First-principles data

tetragonal ordered Sn0.5Si0.5O2 (P4122) was studied in r2SCAN, where its E_f equals -2.14 eV/atom.
rhombohedral In3Al2N2P3 (R3m) ((0001) in-plane biaxial strain of -2%) was studied in GAM, where its cell volume per atom equals 19.2 Å³ per atom.
Within MACE-MPA-0 (machine-learned potential), monoclinic Cu2CdGeSe2Te2 (C2) ((010) in-plane biaxial strain of -1.6%) is found to have a cell volume per atom of 26.5 Å³ per atom.
tetragonal V5CoSi2 (P-4m2) was studied in PBEsol, where its cell volume per atom equals 12.1 Å³ per atom.
orthorhombic BeHg3Se2Te2 (Pmm2) was studied in SG4, where its computed electronic band gap equals 0.00 eV.
tetragonal SnTe2 (I4/mcm) was studied in r2SCAN, where its E_f equals -0.08 eV/atom.
Within GW (G0W0@PBE), GeC (P3m1) is found to have a computed electronic band gap of 2.55 eV.
Within r2SCAN, rhombohedral Ru2CuAl4 (R-3m) is found to have a cell volume per atom of 14.2 Å³ per atom.
Within r2SCAN, tetragonal FeCo2Cd (P4/mmm) is found to have an electronic DOS in a window of about ±0.2 eV centered on the Fermi energy of 0.441 states/eV per atom, a mean Fermi velocity ⟨v_F⟩ of 5.384 10⁵ m/s, a spin polarization around the Fermi energy of -34.05 % and a maximum site-projected spin moment of 3.062 μB.
monoclinic Ba3Ga4Ge2 (C2/m) ((001) in-plane biaxial strain of -1.5%) was studied in BEEF-vdW, where its electronic DOS in a window of about ±0.2 eV centered on the Fermi energy equals 0.445 states/eV per atom.
monoclinic GaAlBSb3 (Cm) was studied in WC (remark: doubtful: the gap is so narrow that the bands may be crossed or inverted), where its computed smallest valence-to-conduction band gap at the same k-point equals 0.308 eV.
Within r2SCAN, AgCuAu2Sn2 (Immm) (+1% uniaxial strain along [100]) is found to have a cell volume per atom of 19.3 Å³ per atom.
tetragonal Pb3CGe2 (P-4m2) was studied in r2SCAN, where its electronic DOS in a window of about ±0.4 eV centered on the Fermi energy equals 0.236 states/eV per atom.
Within HSE06, MnCo2In (Fm-3m) (on the lattice of MnCo2Al) (remark: doubtful) is found to have a polycrystalline shear modulus in the Voigt-Reuss-Hill approximation of 83.17 GPa, a VRH-averaged elastic modulus E of 211.4 GPa, a second-order elastic constant C11 of 210.7 GPa, a second-order elastic constant C12 of 125.0 GPa, a second-order elastic constant C44 of 129.4 GPa and a Voigt-Reuss-Hill Poisson ratio ν_VRH of 0.271.
Ca2PdAu3In2 (P3m1) was studied in PBEsol, where its cell volume per atom equals 21.2 Å³ per atom.
monoclinic MnGeTe4 (C2/m) was studied in r2SCAN+rVV10, where its calculated density equals 6.639 g cm⁻³, its mean distance to the closest neighbouring atom equals 2.732 angstrom, its lattice constant a equals 13.45 angstrom, its unit cell dimension b equals 3.960 angstrom, its lattice parameter c equals 6.977 angstrom and its conventional unit cell angle β equals 120.8 degrees.
Within r2SCAN, cubic Sc4C3 (I-43d) ((001) in-plane biaxial strain of +1%) is found to have a cell volume per atom of 13.6 Å³ per atom.
Within r2SCAN, monoclinic YAgSSe (P21) (pressurized to 4 GPa) is found to have a computed smallest valence-to-conduction band gap at the same k-point of 1.363 eV.
Mg5SnSe4Te2 (Pmm2) was studied in r2SCAN, where its electronic DOS in a window of about ±0.4 eV centered on the Fermi energy equals 0.192 states/eV per atom.
hexagonal SrZnSn (P-6m2) (using the SrAgSn cell parameters) was studied in HSE03 (remark: doubtful), where its mean Fermi velocity ⟨v_F⟩ equals 6.909 10⁵ m/s.
hexagonal TiTe (P-6m2) was studied in PBEsol, where its E_f equals -0.72 eV/atom.
Within HSE06, α-GeSe ((001) in-plane biaxial strain of +3%) is found to have a computed electronic band gap of 1.28 eV. Measurements on unstrained GeSe (Pnma) find a band gap of 1.0 eV (single crystal, optical absorption).
monoclinic S2As2O9 (P21/c) was studied in r2SCAN+D3(BJ), where its lowest zone-center optical phonon frequency (negative if imaginary) equals 24.94 cm^-1.
Within HSE06+D3, triclinic C8H26Al2N4 (P-1) (pressurized to 3 GPa) is found to have a lattice constant a of 5.714 angstrom, a unit cell dimension b of 6.457 angstrom, a lattice parameter c of 8.213 angstrom, a calculated density of 1.374 g cm⁻³, a mean distance to the closest neighbouring atom of 1.176 angstrom and a shortest H nearest-neighbour distance of 1.087 angstrom.
Within PBEsol, CdSiO3 (P21/c) (remark: without LO-TO splitting) is found to have a highest Γ-point phonon frequency of 1102 cm^-1.
tetragonal CoPd6Al (P4/mmm) was studied in PBEsol (remark: not the ground state), where its maximum site-projected spin moment equals 2.011 μB.
NaTaI6 (C2/m) (+2% biaxial strain in the (010) plane, other dimensions held) was studied in HSE06+D3, where its computed smallest valence-to-conduction band gap at the same k-point equals 1.868 eV, its E_strain equals 1.996 meV atom⁻¹ and its mean in-plane stress (negative in compression) equals 0.396 GPa.
Within TPSSh, β-O (R-3m) (pressurized to 1 GPa) is found to have a computed electronic band gap of 3.00 eV.
Within EAM (force field), Ta8Co (I4/mmm) is found to have a bulk modulus B_0 of 175 GPa.
trigonal TaNbSi3C5 (P3m1) (+2% strain applied along the [1-100] axis) was studied in r2SCAN, where its computed electronic band gap equals 0.00 eV.
Within PBEsol, orthorhombic Pd5Cu (Cmmm) ((001) in-plane biaxial strain of +1.5%) is found to have a cell volume per atom of 14.2 Å³ per atom.
Cs2CdF4 (I4/mmm) was studied in HSE06, where its E_f equals -2.62 eV/atom.